Compound & Symmetry & System & experimental value & Functional & Bulk modulus [GPa] \\
\hline
Na2H2Te & C2/c & - & - & AM05 & 19 \\
Ni$_{3}$Co$_{4}$Cu & C2/m & - & - & SevenNet-l3i5 (machine-learned potential) & 217 \\
InCuSbSe$_{4}$ & Imma & - & - & r²SCAN & 64 \\
Sn$_{2}$Li$_{2}$La$_{3}$ & Immm & - & - & MACE-MPA-0 (machine-learned potential) & 36 \\
Fe$_{3}$Ta$_{2}$Hf & P4/mmm & on the lattice of NbTa2Fe3 & - & PBEsol & 239 \\
In4NP2As & Pm & - & - & PET-OMAD-S (machine-learned potential) & 70 \\
rhombohedral MoLu$_{6}$O$_{12}$ & R$\bar{3}$ & - & - & r²SCAN & 164 \\
SrLi2Cu & Cmcm & - & - & PBEsol & 23 \\
GaSr$_{2}$Se$_{4}$ & P2$_{1}$/c & - & - & PBEsol & 36 \\
CdSrRb$_{2}$As$_{2}$ & P$\bar{4}$m2 & - & - & PET-OMAD-S (machine-learned potential) & 23 \\
RuPd3 & Pm-3m & - & - & PET-OMat-S (machine-learned potential) & 179 \\
Ag$_{3}$PSe$_{4}$ & Pmn2$_{1}$ & - & - & PET-MAD-S 1.6 (machine-learned potential) & 41 \\
ReVMo$_{2}$S$_{8}$ & Imm2 & - & - & r²SCAN+D3(BJ) & 59 \\
Ba$_{2}$SBr$_{2}$ & R$\bar{3}$m & - & - & BEEF-vdW & 15 \\
MgCu2SiSSe3 & Cm & - & - & PET-MAD-S 1.6 (machine-learned potential) & 66 \\
ZnCu$_{2}$Si$_{2}$ & C2/m & - & - & PBEsol & 115 \\
Mo$_{5}$W$_{2}$Ta & P4/mmm & - & - & EAM (force field) & 277 \\
Ni$_{9}$FeZr$_{2}$ & P4/mmm & - & - & MACE-MPA-0 (machine-learned potential) & 188 \\
Al$_{4}$NiPtRu$_{2}$ & P4mm & on the lattice of Ru2CoNiAl4 & - & PBEsol & 255 \\
Pd$_{8}$Ta & I4/mmm & - & - & GFN1-xTB (tight binding) & 165 \\
InAuNi$_{2}$ & P4/mmm & - & - & r²SCAN & 164 \\
AlY$_{3}$O$_{6}$ & R3 & - & - & MACE-MPA-0 (machine-learned potential) & 151 \\
Cd$_{3}$Rh$_{2}$ & P$\bar{3}$m1 & - & - & PBEsol & 118 \\
NiRu$_{3}$ & P4/mmm & - & - & LDA & 329 \\
In$_{4}$Te$_{2}$SeS & R3m & - & - & HSE06+D3(BJ) & 32 \\
Au$_{3}$Ni$_{3}$Sc$_{5}$Mg & Imm2 & - & - & PET-OMat-S (machine-learned potential) & 96 \\
Ir$_{2}$Nb$_{3}$Ti$_{3}$ & Pmm2 & - & - & PET-OMat-S (machine-learned potential) & 192 \\
ScSb & P63/mmc & - & ScSb (Fm-3m): bulk modulus = 58 GPa (powder, synchrotron X-ray diffraction under pressure) & r²SCAN & 70 \\
Sr2TeCl2 & R-3m & - & - & rev-vdW-DF2 & 19 \\
BiLa$_{5}$Se$_{4}$ & I4/m & - & - & PET-OMat-S (machine-learned potential) & 60 \\
TlBaO$_{3}$ & Pm$\bar{3}$m & - & - & r²SCAN & 111 \\
AgRh$_{6}$Cr & P4/mmm & - & - & r²SCAN & 225 \\